Calculated properties

We ran GFN1-xTB (tight binding) on InB<sub>3</sub>N<sub>4</sub> [P-43m] and found that its bulk modulus K is 249 GPa.
We ran SCC-DFTB (tight binding) on fcc Ag ((001) biaxial strain, ε = -1.5%) and found that its DOS within ~0.2 eV of E<sub>F</sub> is 0.336 states/eV per atom, its average v<sub>F</sub> is 11.69 10⁵ m/s, its elastic strain energy is 0.947 meV per atom and its direction-averaged in-plane stress σ<sub>ip</sub> (positive for tension) is -0.682 GPa.
We ran DFT (PBEsol) on Pd [Fm-3m] and found that its DOS within ~0.2 eV of E<sub>F</sub> is 2.120 states/eV per atom, its average v<sub>F</sub> is 2.958 10⁵ m/s, its Drude ħω_p (rms average over x, y and z) is 7.484 eV and its orientationally averaged ρλ figure of merit is 4.056 10⁻¹⁶ Ω m². In the lab, Pd (Fm-3m) shows a plasma energy of 5.5 eV.
When ordered Mg<sub>0.5</sub>Zn<sub>0.5</sub>O [R3m] ((0001) biaxial strain, ε = -0.75%) is calculated with DFT (PBEsol), the bulk modulus K is 138 GPa.
When 2H-SiC [P6<sub>3</sub>mc] (+2.4% [0001] uniaxial strain) is calculated with PBE0@PBE, the theoretical lowest direct bandgap is 5.897 eV. In the lab, unstrained SiC (3C, F-43m) shows a smallest direct gap of 6.0 eV (298 K).
We ran PET-OMAD-S (machine-learned potential) on wurtzite BP [P63mc] (at 4 GPa) (remark: without LO-TO splitting) and found that its highest phonon wavenumber at q = 0 (without LO–TO splitting) is 807 1/cm. When BP (zinc blende, F-43m) at ambient pressure is measured, the highest zone-centre phonon is 794 cm⁻¹ (300 K, Raman scattering).
We ran DFT (PBE) on Na2O [Fm-3m] and found that its isotropic shear modulus μ (Hill approximation) is 30.63 GPa, its Young's modulus (Voigt–Reuss–Hill average) is 75.17 GPa, its elastic stiffness c11 is 104.1 GPa, its elastic stiffness c12 is 16.85 GPa, its elastic stiffness c44 is 24.10 GPa and its ν<sub>H</sub> is 0.227.
We ran DFT (PBEsol) on T2-MgAl2C2 [P-3m1] (-0.8% biaxial strain in the (11-20) plane) and found that its average electron effective mass is 0.36 m_e.
When α-alane (AlH<sub>3</sub>) ((10-10) plane strained biaxially by +2%, remaining dimensions unchanged) is calculated with DFT (r2SCAN), the theoretical lowest direct bandgap is 2.761 eV. In the lab, unstrained AlH3 (R-3c) shows an optical gap of 3.72 eV (powder, UV-vis diffuse reflectance absorption edge).
We ran DFT (PBEsol) on MgZn2Se2Te [P3m1] (on the lattice of CdZn2Se2Te) and found that its hole effective mass (harmonic mean over directions) is 0.240 m_e.
When HfZrCN [P3m1] is calculated with PW91, the theoretical bandgap is 0.00 eV.
We ran revTPSS on B1 TaC and found that its volume per atom is 11.0 Å³ per atom. As measured, TaC (Fm-3m) has a volume of 11.04 Å³/atom (diffraction).
We ran MS2 on Nowotny–Juza LiMgAs (at 20 GPa) and found that its average electron effective mass is 0.28 m_e.
We ran DFT (r2SCAN) on TaN [P-62m] (at 9 GPa) and found that its DOS within ~0.2 eV of E<sub>F</sub> is 0.082 states/eV per atom, its Drude ħω_p (rms average over x, y and z) is 3.299 eV, its ħω_p,ab is 3.315 eV, its intraband plasma frequency ω<sub>p</sub> (E ∥ c) is 3.266 eV, its orientationally averaged ρλ figure of merit is 35.80 10⁻¹⁶ Ω m² and its bulk resistivity × MFP, basal plane is 34.47 10⁻¹⁶ Ω m².
When NiAs-type PtSn [P63/mmc] is calculated with PET-OMAD-S (machine-learned potential), the elastic stiffness c44 is 57.90 GPa, the ν<sub>H</sub> is 0.345, the longitudinal acoustic velocity (polycrystalline average) is 3.873 km/s, the polycrystalline shear wave velocity is 1.885 km/s and the θ<sub>D</sub>^el is 232.3 K.
When KZnSb [P-6m2] ((0001) biaxial strain, ε = +1.5%) is calculated with PBE0, the theoretical bandgap is 1.84 eV.
We ran DFT (PBEsol) on fluorite-type LaH<sub>2</sub> and found that its DOS within ~0.2 eV of E<sub>F</sub> is 0.315 states/eV per atom, its average v<sub>F</sub> is 5.115 10⁵ m/s, its isotropic shear modulus μ (Hill approximation) is 32.94 GPa, its Young's modulus (Voigt–Reuss–Hill average) is 84.92 GPa, its elastic stiffness c11 is 92.22 GPa and its elastic stiffness c12 is 54.42 GPa.
When D022 TiAl<sub>3</sub> is calculated with WC, the DOS within ~0.2 eV of E<sub>F</sub> is 0.436 states/eV per atom and the average v<sub>F</sub> is 4.643 10⁵ m/s.
When HfNb<sub>2</sub>C [P6<sub>3</sub>/mmc] is calculated with DFT (PBEsol) (remark: without LO-TO splitting), the highest phonon wavenumber at q = 0 (without LO–TO splitting) is 632 1/cm.
We ran DFT (PBE) on AgAl [Pmmn] and found that its DOS within ~0.2 eV of E<sub>F</sub> is 0.258 states/eV per atom and its average v<sub>F</sub> is 9.213 10⁵ m/s.
We ran DFT (PBEsol) on Ru3OsSi4 [Im-3m] and found that its bulk modulus K is 287 GPa.
When C15 TaV<sub>2</sub> [Fd-3m] ((001) plane strained biaxially by +3%, remaining dimensions unchanged) is calculated with DFT (PBE), the DOS within ~0.2 eV of E<sub>F</sub> is 1.358 states/eV per atom.
We ran DFT (PBEsol) on B<sub>3</sub>N<sub>2</sub>As [I-4m2] (-1% [100] uniaxial strain) (remark: without LO-TO splitting) and found that its highest phonon wavenumber at q = 0 (without LO–TO splitting) is 997 1/cm.
We ran DFT (PBEsol) on AgNi2Sn [Fm-3m] and found that its bulk modulus K is 161 GPa.
When Cu [Fm-3m] (-2.4% biaxial strain in the (001) plane) is calculated with WC, the theoretical bandgap is 0.00 eV. In experiments on unstrained Cu (Fm-3m), the band gap is 0 eV (a metal, no gap).
We ran DFT (PBEsol) on In<sub>2</sub>GaN<sub>3</sub> [P-3m1] ((0001) biaxial strain, ε = +1%) and found that its volume per atom is 11.6 Å³ per atom.
When Bi<sub>2</sub>O<sub>2</sub>Se [I4/mmm] is calculated with DFT (r2SCAN), the hole effective mass (harmonic mean over directions) is 0.527 m_e. In the lab, it shows a hole mass of 0.3 m_e (single crystal, transverse, ARPES).
When BeMgZnTe<sub>3</sub> [P3m1] is calculated with DFT (PBEsol), the formation energy per atom is -0.47 eV/atom.
We ran DFT (PBEsol) on alpha-Sn (at 4 GPa) and found that its unit-cell edge length a is 6.369 angstrom, its D<sub>calc</sub> is 6.105 g/cm³, its average nearest-neighbour interatomic distance is 2.758 angstrom, its shortest bond length from Sn to its first coordination sphere is 2.758 angstrom, its d<sub>max</sub> from Sn to its first coordination shell is 2.758 angstrom and its relative volume change is -7.633 %. In experiments on Sn (α (gray tin), diamond, Fd-3m) at ambient pressure, a = 6.5 Å (286 K). In experiments on Sn (α (grey tin), cubic, Fd-3m) at ambient pressure, the density is 5769 kg/m³.
We ran DFT (PBE) on cubic SrCl<sub>2</sub> and found that its theoretical lowest direct bandgap is 5.529 eV. Measurements on SrCl2 (Fm-3m) find a band gap of 7.5 eV.
When CsK3Cl4 [Pm-3m] is calculated with PET-OMAD-S (machine-learned potential), the polycrystalline shear wave velocity is 1.900 km/s and the θ<sub>D</sub>^el is 195.0 K.
We ran DFT (r2SCAN) on RbO<sub>3</sub>Br [R3m] and found that its volume per atom is 17.9 Å³ per atom.